{"compound": "carbon dioxide (CO₂)", "space_group": "No. 64", "method": "rVV10", "ΔE (vs. R3̄c phase) [meV/atom]": -1.15}
{"compound": "C₅H₃Cl₂HgI₂N", "space_group": "No. 15", "method": "r2SCAN+D3(BJ)+SOC", "hole effective mass (harmonic mean over directions) [m_e]": 1.265}
{"compound": "Mn2CoAuSb2", "space_group": "P-4m2", "method": "MACE-MPA-0 (machine-learned potential)", "enthalpy of formation [eV per atom]": -0.08}
{"compound": "Ca3Sc4O9", "space_group": "R3", "method": "HSE", "effective mass of electrons [m_e]": 2.05}
{"compound": "V₄Re", "space_group": "No. 87", "method": "PET-OMat-S (machine-learned potential)", "second-order elastic constant C44 [GPa]": 36.90, "ν_VRH": 0.387, "longitudinal wave velocity of the polycrystalline aggregate [km/s]": 5.389, "shear sound speed (polycrystalline) [km/s]": 2.316, "Debye temperature from elastic constants [K]": 326.0}
{"compound": "MoCo2NiSi5", "space_group": "Cm", "system": "+1% uniaxial strain along [001], other dimensions held", "method": "GGA-PBEsol", "calculated energy band gap [eV]": 0.00}
{"compound": "VNiSi", "space_group": "No. 62", "system": "-3% (010) biaxial strain, out-of-plane dimension fixed", "method": "rMS-RPBEl", "calculated energy band gap [eV]": 0.00}
{"compound": "ThFe₂Si₂", "space_group": "No. 139", "system": "under uniaxial strain of -2.4% in the [100] direction", "method": "r²SCAN", "lattice parameter c [angstrom]": 9.634, "theoretical density [g/cm3]": 8.615, "average nearest-neighbor distance [angstrom]": 2.417, "shortest Fe–neighbor distance in the first coordination shell [angstrom]": 2.250, "first-shell Fe bond distance (max.) [angstrom]": 2.276, "average transverse strain [%]": 0.769, "observed": "unstrained ThFe2Si2 (I4/mmm): a = 4.038, c = 9.82 Å (diffraction)"}
{"compound": "NpNi₂Si₂", "space_group": "No. 139", "system": "+2.25% isotropic strain within the (110) plane", "method": "GGA-PBEsol", "average volume per atom [A^3/atom]": 14.7}
{"compound": "MgGa2SnN4", "space_group": "Pmm2", "method": "PET-OMAD-S (machine-learned potential)", "average volume per atom [A^3/atom]": 12.7}
{"compound": "PdS2Br6", "space_group": "P-1", "system": "at 2 GPa", "method": "B1WC", "calculated energy band gap [eV]": 1.87}
{"compound": "sodium manganese dioxide (NaMnO₂)", "space_group": "No. 13", "system": "under uniaxial strain of -0.75% in the [001] direction", "method": "HSE", "calculated energy band gap [eV]": 3.42}